Q: What does HSE06 give for Al3In2La3MgY3 [Imm2, No. 44]?
A: The cell volume per atom is 27.1 Å3/atom.

Task: estimate the PBEsol result for Li2ZnBrCl3 [Cm].
Answer: cell volume per atom 23.5 Å3/atom

Q: What does SOGGA give for As2FeO [Pmc21, No. 26] (remark: doubtful: it includes the strain energy of another functional's geometry)?
A: The enthalpy of formation is -0.20 eV atom⁻¹.

Q: What does PBEsol give for NiPdSn4 [R-3m, No. 166]?
A: The C33 is 129.7 GPa, the C44 is 32.51 GPa, the Poisson's ratio (Voigt–Reuss–Hill average) is 0.361, the v_L (polycrystal) is 3.971 km s⁻¹, the transverse acoustic velocity v_T in polycrystalline form is 1.852 km s⁻¹ and the θ_D from elastic constants is 224.8 K.

Task: estimate the HSE06 result for CaPbSe2 [R-3m, No. 166].
Answer: computed energy band gap 2.02 eV

Q: What does r²SCAN give for AlGa2NP2 [Imm2, No. 44]?
A: The enthalpy of formation is -0.56 eV atom⁻¹.

Q: What does r²SCAN give for PtTi8Zn3 [C2/m, No. 12]?
A: The crystallographic density D_x is 6.686 g cm⁻³, the mean nearest-neighbour (NN) spacing is 2.738 Å, the a-axis lattice constant is 8.567 Å, the lattice parameter b is 8.567 Å, the unit-cell edge length c is 5.658 Å and the cell angle beta (conventional cell) is 112.2 deg.

Q: What does HSEsol give for AlMnPb [Pnma, No. 62]?
A: The net spin moment is 1.31 μB/atom.

Task: estimate the PET-OMat-S (machine-learned potential) result for Sc2RuAg2 [I4/mmm].
Answer: cell volume per atom 18.1 Å3/atom

Q: What does HSE06 give for EuLaPt2Zn2 [P-3m1] (remark: without LO-TO splitting)?
A: The highest optical phonon frequency at Γ is 187 cm⁻¹.

Task: estimate the PBEsol result for CsLi2BiBr6 [R-3] (-1% biaxial strain in the (10-10) plane).
Answer: total energy per atom referenced to zero strain 0.566 meV/atom and average in-plane stress (tensile positive) -0.258 GPa

Task: estimate the LDA result for Al2BN3 [Cmc21, No. 36].
Answer: computed energy band gap 4.61 eV

Experiment gives AlNaSi (P4/nmm) a band gap of 0 eV (a metal, no gap).
Q: What does WC give for AlNaSi [P4/nmm, No. 129]?
A: The computed energy band gap is 0.00 eV.

Task: estimate the PET-OMat-S+D3(BJ) (machine-learned potential) result for CdZn4S3Te2 [Imm2].
Answer: modulus of rigidity (Hill average) 22.46 GPa, isotropic Young's modulus in the Voigt–Reuss–Hill (VRH) scheme 59.81 GPa, Poisson's ratio (Voigt–Reuss–Hill average) 0.332, v_L (polycrystal) 4.204 km s⁻¹, transverse acoustic velocity v_T in polycrystalline form 2.109 km s⁻¹ and θ_D from elastic constants 244.6 K

Task: estimate the TM result for Ga3AlP3N [Pm] (remark: doubtful: the cell isn't fully relaxed).
Answer: cell volume per atom 17.3 Å3/atom

In experiments on BaSiO3 (P212121), the formation enthalpy is -1597 kJ/mol (298 K).
Task: estimate the LDA result for cubic perovskite barium metasilicate [Pm-3m, No. 221].
Answer: enthalpy of formation -2.98 eV atom⁻¹